With r2SCAN, we obtain for NbO2 (space group P21/c) a volume of 10.8 Å³ per atom. In the lab, NbO2 (I41/a) shows a volume of 11.68 Å³/atom (diffraction).

With r2SCAN, we obtain for HfFe2Be3 (space group P6/mmm) a volume of 11.6 Å³ per atom.

With r2SCAN, we obtain for RhPd<sub>2</sub>As<sub>6</sub> (space group No. 14) a volume of 18.0 Å³ per atom.

With r2SCAN+D4, we obtain for GaTa<sub>52</sub>Se<sub>27</sub> (space group No. 79) a volume of 24.8 Å³ per atom.

Calculations on La<sub>15</sub>TcO<sub>16</sub>Se<sub>4</sub>S<sub>8</sub> (space group No. 6) with r2SCAN yield a volume of 20.4 Å³ per atom.

With r2SCAN+rVV10, we obtain for DyH<sub>2</sub>Cl (space group No. 164) a volume of 14.3 Å³ per atom.

With r2SCAN+rVV10, we obtain for Ta<sub>11</sub>Se<sub>2</sub>S<sub>3</sub> (space group No. 12) a volume of 17.6 Å³ per atom.

Calculations on TaAsO<sub>5</sub> (space group No. 40) with r2SCAN yield a volume of 15.2 Å³ per atom.

Calculations on RaIrGa<sub>4</sub> (space group No. 51) with r2SCAN yield a volume of 22.2 Å³ per atom.

With r2SCAN+rVV10, we obtain for Th<sub>3</sub>TeO<sub>8</sub> (space group No. 8) a volume of 14.3 Å³ per atom.

With HSE06, we obtain for Mg2Au3NbO6 (space group C2/m) a volume of 12.9 Å³ per atom.

Calculations on Pr<sub>3</sub>CBr<sub>5</sub> (space group No. 12) with r2SCAN+rVV10 yield a volume of 30.1 Å³ per atom.

Calculations on T2-MgAl<sub>2</sub>C<sub>2</sub> (space group No. 164) with r2SCAN+rVV10 yield a volume of 11.3 Å³ per atom. As measured, it has a volume of 11.49 Å³/atom (298 K, diffraction).

With r2SCAN+D4, we obtain for Nb2TeBr3 (space group P-1) a volume of 25.9 Å³ per atom.

Calculations on YHf<sub>2</sub>N<sub>2</sub> (space group No. 166) with r2SCAN yield a volume of 15.1 Å³ per atom.

Calculations on EuHf<sub>6</sub>WO<sub>16</sub> (space group No. 1) with r2SCAN yield a volume of 12.1 Å³ per atom.